Computed values

formula; space group; functional; result; measured
NaHg2O2; P-1; DFT-HSE06; "calculated minimum direct band gap 2.17 eV; calculated band-gap energy (incl. SOC) 2.10 eV"; -
Cu3 Mn2 O6 Sb1; C2/m; r2SCAN+U; calculated minimum direct band gap 1.16 eV; -
LiY2O2N; R3m; DFT-HSE06; "calculated minimum direct band gap 4.03 eV; calculated band-gap energy (incl. SOC) 3.58 eV"; -
N2 Si1 Sr1; Cmce; SCAN; calculated minimum direct band gap 3.13 eV; N2 Si1 Sr1 (P21/c): band gap 4.2 eV (powder, diffuse reflectance)
SrAlO2F; C2221; DFT-r2SCAN; calculated minimum direct band gap 4.93 eV; -
Gd2 La6 O11; P6₃/mmc; DFT-HSE06; calculated minimum direct band gap 0.98 eV; -
Ba1 Sb2 Te5 Zn1; Cmcm; HSEsol; "calculated minimum direct band gap 0.99 eV; calculated band-gap energy (incl. SOC) 0.76 eV; theoretical density 5.28 g/cm3; decomposition energy (negative if stable) 109 meV/atom"; -
Bi1 Ge1 O5 Sn1; C2/c; DFT-r2SCAN; calculated minimum direct band gap 1.62 eV; -
Cl3 F3 K1 Rb1 Zr1; P3̄; DFT-HSE06; "calculated minimum direct band gap 6.14 eV; calculated band-gap energy (incl. SOC) 6.10 eV"; -
N2 Na1 O6 Rb1; I4̄2d; DFT-HSE06; calculated minimum direct band gap 5.47 eV; -
B2 C2 Ca1; Cmce; DFT-HSE06; calculated minimum direct band gap 1.15 eV; -
Mo1 O7 Ta2; Cm; r2SCAN+U+rVV10; calculated minimum direct band gap 0.87 eV; -
Ba2 Ni1 O5 Pd1; P1̄; DFT-r2SCAN; calculated minimum direct band gap 1.36 eV; -
spinel germanium nitride; -; DFT-HSE06; calculated minimum direct band gap 3.49 eV; -
Co3O2(TeO3); P-1; r2SCAN+U+rVV10; calculated minimum direct band gap 1.86 eV; -
As4 Ga2 Ge1 Zn1; I4̄2m; DFT-HSE06; calculated minimum direct band gap 1.18 eV; -